Computed values

PBEsol+D3 predicts that RbCN (R3m) has a volume of 20.2 Å³/atom.
PET-OMat-S (machine-learned potential) gives SnZnTe2 (R-3m) (superlattice with 2/2 periodicity) an energy of formation of -0.23 eV/atom.
DFT-r2SCAN predicts that In2SeS (P4/nmm) (superlattice with 4/4 periodicity) (remark: doubtful: the k-mesh, or the interpolation on it, may be too coarse) has a mean distance to the nearest neighbour of 2.775 Å, a lattice constant a of 4.133 Å and a lattice constant c of 22.44 Å.
optB86b-vdW predicts that ZnO has an elastic constant C44 of 35.03 GPa, a Poisson's ratio (Hill average) of 0.370, a longitudinal speed of sound in a polycrystal of 5.848 km/s, a transverse speed of sound in a polycrystal of 2.656 km/s and an elastic Debye temperature of 388.4 K. When it is measured, the C44 is 42 GPa (wurtzite), the Poisson's ratio is 0.36 (polycrystal, 298 K), the longitudinal speed of sound is 6400 m/s (hexagonal, point group 6mm, single crystal, extensional mode), the transverse speed of sound is 2945 m/s (single crystal, thickness shear mode) and the Debye temperature is 416 K (wurtzite, extrapolated to 0 K).
PET-OMat-S (machine-learned potential) predicts that In2AsP (Cm) has an energy of formation of -0.22 eV/atom.
EAM (force field) predicts that Al4Pt3Ni3Co2 (Pc) (superlattice with 2/2 periodicity) (remark: doubtful: it relaxed to a cell whose proportions differ from the given one's by over 8%) has a shear modulus (Hill average) of 45.17 GPa, a Young's modulus (Hill average) of 123.3 GPa, a Poisson's ratio (Hill average) of 0.365, a longitudinal speed of sound in a polycrystal of 4.564 km/s, a transverse speed of sound in a polycrystal of 2.106 km/s and an elastic Debye temperature of 297.3 K.
r²SCAN+rVV10 gives ZrSe2 (R3m) a volume of 25.6 Å³/atom.
DFT-PBEsol gives Pd2Te (P63/mmc) a bulk modulus of 131 GPa.
DFT-r2SCAN gives HgAgPd2 (P4/mmm) a density of states within about 0.4 eV of the Fermi level of 0.249 states/eV per atom.
DFT-PBEsol predicts that PdYAsP (P4/nmm) has a volume of 18.1 Å³/atom.
LAK gives Ir3Nb (P63/mmc) a density of states within about 0.4 eV of the Fermi level of 0.357 states/eV per atom.
rSCAN gives SrLiSbTe3 (P21/m) a calculated band gap of 1.10 eV.
mTASK predicts that hexagonal ZnS has a mean electron mass of 0.24 m_e. When ZnS (P63mc) is measured, the electron mass is 0.28 m_e (experimental value quoted from Madelung's 1992 compilation).
HSEsol+SOC predicts that CdZnAu2Mg4Ba2 (P4mm) (superlattice with 1/1 periodicity) has a calculated band gap of 0.00 eV.
DFT (LDA) gives InCl (Fm-3m) a calculated band gap of 0.69 eV.
DFT-r2SCAN predicts that RuCo (Pmma) has a net moment of 0.78 μB/atom.
DFT-r2SCAN gives IrAlTa3Zr3 (R32) (superlattice with 2/2 periodicity) an energy of formation of -0.31 eV/atom.
DFT-PBEsol predicts that Re2VNbB4 (Amm2) has a volume of 9.9 Å³/atom.
HISS+SOC gives Sr2AlInBi4 (P4/mmm) (1 + 1 superlattice) (remark: doubtful: the k-mesh, or the interpolation on it, may be too coarse) a density of states within about 0.4 eV of the Fermi level of 0.410 states/eV per atom.
rSCAN gives TiTaBi (P4/nmm) (remark: doubtful: the average over energy may be far from the value at the Fermi level itself, and can even change the other way) a density of states within about 0.4 eV of the Fermi level of 0.637 states/eV per atom.
MACE-MPA-0 (machine-learned potential) gives VIrNiSi3 (R3m) a shear modulus (Hill average) of 46.46 GPa, a Young's modulus (Hill average) of 126.7 GPa, an elastic constant C11 of 198.8 GPa, an elastic constant C12 of 113.6 GPa, an elastic constant C13 of 130.6 GPa and an elastic constant C33 of 258.8 GPa.
DFT-r2SCAN gives Au5Ag5Pt2 (Pmma) (superlattice with 2/2 periodicity) a density of 15.58 g/cm³, a mean distance to the nearest neighbour of 2.851 Å, a lattice constant a of 4.039 Å, a lattice constant b of 12.27 Å, a lattice constant c of 8.230 Å and a mean distance from Ag to its 12 nearest neighbours of 2.886 Å.
MACE-MPA-0 (machine-learned potential) gives Fe3Co2Ir2Cu (P4/mmm) (2 + 2 superlattice) an energy of formation of 0.05 eV/atom.
MS-PBEl gives fluorite-type SnO2 a volume of 11.1 Å³/atom. Experiment gives SnO2 (P42/mnm) a volume of 11.91 Å³/atom (diffraction).